First-principles data

formula  symmetry  case  theory  remark  result  observed
BaSn3S4  Pm  -  r2SCAN+rVV10  -  formation energy from the elements -1.00 eV atom⁻¹  -
ZnGa2GeN4  I-42m  -  G0W0 with spin-orbit coupling  -  calculated bandgap 3.25 eV  ZnGa2GeN4 (alloy, P63mc): band gap = 3.02 eV
TlAgHgSe3  Cm  (10-1) surface  r2SCAN+rVV10  -  surface energy per unit area 0.39 J/m2  -
Cs3Ta(O2)4  I-42m  -  DFT-r2SCAN  -  high-frequency dielectric constant ε_∞ (r2SCAN) 2.76  -
D022 VNi3  I4/mmm  (001) surface plane, non-spin-polarized  DFT-r2SCAN  -  surface energy per unit area 2.88 J/m2  -
wurtz-stannite Li2CdGeO4  -  -  DFT-HSE06  -  calculated smallest direct gap 4.36 eV  -
orthorhombic Ni3(AsO4)2  -  -  r2SCAN+U with independent particles and r2SCAN+U's gap, where absorption reaches 1 per μm  by direct transitions alone, 0.87 eV above the indirect gap  E(α = 1 μm⁻¹) 3.87 eV  -
ScInN2  Pna21  -  DFT-HSE06  -  calculated bandgap 3.06 eV  -
Ta2Ga3Al3  P-4m2  (111) surface plane  DFT-r2SCAN  -  surface energy per unit area 1.73 J/m2  -
Ba3CdGa  Cmcm  -  G₀W₀@r2SCAN  -  excited-electron lifetime at 2 eV from one-shot GW 3.5 fs; mean free path for inelastic scattering of 2 eV electrons at the G0W0 level 0.8 nm; mean free path for inelastic scattering of 5 eV electrons at the G0W0 level 0.3 nm; G0W0 hole lifetime at 2 eV 1.3 fs; G0W0 hole inelastic mean free path at 2 eV 0.5 nm  -
Ti4NbC4  C2/m  (101) surface plane  DFT-r2SCAN  -  surface energy per unit area 2.12 J/m2  -
ternary skutterudite Ge3Ir2Se3  -  -  phonons at Γ and the response to a field (r2SCAN)  -  static permittivity entered in the AMSET transport calculation 19.1; effective polar-mode energy E_po 26 meV  -